DFT results

formula & symmetry & method & result & expt. \\
\hline
Li9Ge2 & C2/m & DFT (PBEsol) & volume 15.3 Å³ per atom & - \\
LiFeTiO4 & Imma & r2SCAN meta-GGA & largest atomic moment 3.87 μB; magnetisation 0.00 T; lead of parallel spins over the best other order -44 meV per magnetic atom & LiFeTiO4 (spinel, Fd-3m): saturation moment per atom 0.011 μB (not the sample quenched from 1000 C) \\
YbYSc2O6 & P2_1/m & r2SCAN meta-GGA & calculated band gap 0.83 eV & - \\
Sr6Fe2O9 & Cmmm & r2SCAN+U & density 5.08 g/cm³ & - \\
BaLa2Se4 & I-42d & HSE06 hybrid DFT & calculated least direct gap 2.61 eV & - \\
K2Sn2O3 & I213 & r2SCAN+rVV10 & net moment 0.00 μB per atom & - \\
Lu2O2(SO3) & P-1 & r2SCAN meta-GGA & net moment 0.00 μB per atom & - \\
CrF3 (chromium trifluoride) & Fddd & r2SCAN+U & volume 12.2 Å³ per atom & - \\
Cs3VS4 & Cmc2_1 & DFT (PBE) & volume 37.7 Å³ per atom & Cs3VS4 (Pnma): volume 33.38 Å³/atom (153 K, diffraction) \\
B5H9 (nido-pentaborane) & I4mm & r2SCAN+D4 & volume 9.3 Å³ per atom & volume 9.85 Å³/atom (diffraction) \\
AgAuF4 & I4/mcm & HSE06 hybrid DFT & calculated band gap 2.52 eV & - \\
Be2BPO6 & P21 & r2SCAN meta-GGA & energy of formation -2.58 eV per atom & - \\
ScMnNi4 & Cmmm & r2SCAN meta-GGA & volume 13.1 Å³ per atom & - \\
UIr2Si2 & P4/nmm & r2SCAN meta-GGA & density 13.45 g/cm³; energy above competing phases 16 meV/atom; cohesive energy 6.77 eV/atom; states at Fermi level 0.64 per eV per atom & - \\
HfO(OH)Cl & C2/m & HSE06 hybrid DFT & energy of formation -2.42 eV per atom & - \\
U5Ge3 & P6_3/mcm & DFT (PBE) & largest atomic moment 1.84 μB; magnetisation 0.26 T; size of the spin polarisation at Fermi level 29 % & - \\
NaGaH4 (sodium tetrahydrogallate) & Cmcm & DFT (PBE) & density 1.96 g/cm³; energy above competing phases -19 meV/atom; cohesive energy 2.23 eV/atom & - \\
Ni3Mn4F14 & C2/m & r2SCAN+U & calculated least direct gap 3.58 eV & - \\
Sr2LuTaO6 & C2/m & r2SCAN meta-GGA & net moment 0.00 μB per atom & - \\
K5Co8S10 & P1 & r2SCAN meta-GGA & largest atomic moment 2.18 μB; magnetisation 0.12 T; lead of parallel spins over the best other order -86.7 meV per magnetic atom & - \\
In3SbSeS2 & P3m1 & r2SCAN+rVV10 & volume 28.6 Å³ per atom & - \\
NaTl2VSe4 & I-4 & r2SCAN+rVV10 & net moment 0.00 μB per atom & - \\
BiFeO3 (BFO) & P2/c & r2SCAN meta-GGA & energy of formation -1.42 eV per atom & - \\
RbBiO2 & R-3m & r2SCAN meta-GGA & density 7.28 g/cm³; energy above competing phases 138 meV/atom; cohesive energy 3.48 eV/atom & - \\